First-principles data

* scheelite-type LiBiF$_{4}$, (101) slab, 4.8 Å slab: HSE06 calculated direct band gap 6.582 eV
* Sb6S4Se2Te3 (space group Cm), sheet, 1 layer: HSE12s calculated direct band gap 1.139 eV, harmonic average of the effective mass of holes over crystal directions 0.355 m_e
* YMoN$_{3}$ (space group P2$_{1}$/m, No. 11), (110) slab, 11.9 Å slab: HISS+SOC calculated direct band gap 2.948 eV
* SnGe$_{2}$ (space group Cmcm, No. 63), (110) slab, H-terminated 8.2 Å slab: HSE06 calculated direct band gap 1.577 eV
* Mo$_{2}$S$_{2}$SeTe (space group Cm, No. 8), freestanding sheet, 2L: r2SCAN calculated direct band gap 0.999 eV
* AuCoS$_{2}$ (space group R-3m, No. 166): HSE12s calculated direct band gap 3.067 eV
* InAl$_{2}$PSb$_{2}$ (space group P3m1, No. 156), (11-20) slab, 8.5 Å slab: LDA calculated direct band gap 1.085 eV
* antifluorite Mg$_{2}$Ge (space group Fm-3m, No. 225): WC (remark: doubtful: the gap is so narrow that the bands may be crossed or inverted) calculated direct band gap 1.055 eV; vs measured: smallest direct gap 1.6 eV (fluorite, Γ15 to Γ1 transition, from optical spectra)
* Cd$_{3}$S$_{2}$Te (space group Fdd2, No. 43), (010) slab, 6.4 Å slab: HISS+SOC calculated direct band gap 2.892 eV
* Cu2CdGeSe4 (space group Pmn21), (110) surface, 10.4 Å film: PBEsol calculated direct band gap 0.775 eV; vs measured: bulk Cu2CdGeSe4 (orthorhombic, Pmn21): band gap 1.2 eV
* Mg$_{3}$SeTe$_{2}$ (space group Cc, No. 9), (010) slab, 20.0 Å slab: HSE06 calculated direct band gap 3.221 eV
* MgPb2I6 (space group C2/m), sheet, 1 layer: HISS+SOC calculated direct band gap 2.943 eV
* SrCu$_{2}$SiS$_{4}$ (space group I-42m, No. 121), (100) slab, 6.1 Å slab: HSE06 calculated direct band gap 2.547 eV; vs measured: bulk SrCu2SiS4 (P31): smallest direct gap 3.4 eV (powder, diffuse reflectance)
* CdHg2ZnS4 (space group P3m1), (11-20) surface, 6.1 Å film: HSEsol calculated direct band gap 2.420 eV
* Hf$_{3}$PtS$_{8}$ (space group P2/m, No. 10), freestanding sheet, 2L: HSE12 calculated direct band gap 2.375 eV, harmonic average of the effective mass of holes over crystal directions 0.374 m_e
* arsenopyrite-type FeAsSe, (001) slab, 10.8 Å slab: HSE06 calculated direct band gap 1.234 eV; vs measured: bulk FeAsSe (arsenopyrite type, P21/c): band gap 0.6 eV (ceramic, thermal gap, from data at 600-900 K, resistivity versus temperature)
* Ag2HgGeS3Te (space group Cm), (010) surface, 8.0 Å film: HISS calculated direct band gap 2.578 eV
* Al$_{3}$B$_{5}$N$_{5}$P$_{3}$ (space group Cm, No. 8): HSEsol calculated direct band gap 2.833 eV, harmonic average of the effective mass of holes over crystal directions 0.466 m_e
* SrTiF$_{6}$ (space group R-3m, No. 166), (11-20) slab, 10.7 Å slab: HSE06 calculated direct band gap 6.518 eV
* In$_{2}$Ga$_{2}$S$_{3}$Se$_{3}$ (space group C2, No. 5): r2SCAN calculated direct band gap 0.404 eV
* GaAlSb2 (space group I-42d), (110) surface, 17.4 Å film: HISS+SOC calculated direct band gap 1.555 eV
* Cs4RbCuSb2 (space group R-3m): LDA calculated direct band gap 0.743 eV
* Rb2HfF6 (space group P-3m1), (11-20) surface, 9.1 Å film: LDA calculated direct band gap 6.277 eV
* Pb$_{4}$CdS$_{3}$Se$_{2}$ (space group I4mm, No. 107): WC calculated direct band gap 0.535 eV